Calculated properties

Crystal	Symmetry	System	Functional	Remark	Result	measured
naphthalene (C₁₀H₈)	-	at 1 GPa	rVV10	-	computed smallest valence-to-conduction band gap at the same k-point 2.939 eV	C10H8 (P21/c) at ambient pressure: band gap 5.0 eV (lower end of the quoted range of measured gaps)
VAg8	I4/mmm	no spin	PBEsol	-	density of electronic states g(E) within roughly 0.4 eV on either side of the Fermi level 0.943 states/eV per atom; total energy referenced to the ferromagnetically initialised calculation 560.9 meV per V atom	-
Cd2Hf7O16	R-3	-	HSE06	-	computed smallest valence-to-conduction band gap at the same k-point 4.373 eV	-
Al₂Cr₃B₂	Cmmm, orthorhombic	under biaxial strain of -1% in the (001) plane	PBEsol+DMFT	not the ground state	computed E_gap 0.00 eV	-
PbSi8C	R3m	-	GFN1-xTB (tight binding)	without LO-TO splitting	highest Γ-point phonon frequency 658 cm-1	-
AlAg₂Ni₃	C2/m, monoclinic	-	LDA	doubtful: it includes the strain energy of another functional's geometry	E_f -0.07 eV/atom	-
YNi4Ga2Al	R-3m	-	HISS	-	density of electronic states g(E) within roughly 0.2 eV on either side of the Fermi level 0.294 states/eV per atom	-
CoFeCl₃I	P1, triclinic	-	PET-OMat-S (machine-learned potential)	-	E_f -0.67 eV/atom	-
Bi₂Ag₂NaRb₃	Pm, monoclinic	-	optB88-vdW	-	E_f -0.38 eV/atom	-
beta-TaLi₃O₄	-	-3% uniaxial deformation along [100]	HSE06	-	computed E_gap 6.24 eV	unstrained TaLi3O4 (C2/c): smallest direct gap 4.85 eV (diffuse reflectance)
C2N2S2Se	Pnma	at 0.5 GPa	rVV10	-	mean atomic volume 18.6 Å³/atom	C2N2S2Se (Pnma) at ambient pressure: volume 20.37 Å³/atom (diffraction)
cotunnite (PbCl₂)	Pnma, orthorhombic	-	PBEsol	-	lowest zone-center optical phonon frequency (negative if imaginary) 23.98 cm-1; mean clamped-ion dielectric constant 5.195; zero-frequency electronic refractive index (directional average) 2.279	electronic permittivity 4.5 (square of refractive index), refractive index 2.2 (cotunnite, at 589 nm)
Bi₃KCs	Fmmm, orthorhombic	-	PET-OMAD-S (machine-learned potential)	-	E_f -0.29 eV/atom	-
Al₂GaAs₃	P3m1, trigonal	under biaxial strain of +1.2% in the (0001) plane	HSE06	-	mean atomic volume 23.3 Å³/atom	-
BaSrMg2Si2	P4mm	-	LDA (VWN)	-	computed E_gap 0.00 eV	-
Zr2HfRh3	Immm	-	PET-OMat-S (machine-learned potential)	-	arithmetic mean of the Voigt and Reuss shear moduli 45.79 GPa; modulus of elasticity (Hill average) 125.8 GPa; Poisson's ratio (Hill) 0.373; v_L (polycrystal) 4.717 km/s; polycrystalline shear wave velocity 2.120 km/s; θ_D from the mean sound velocity 270.7 K	-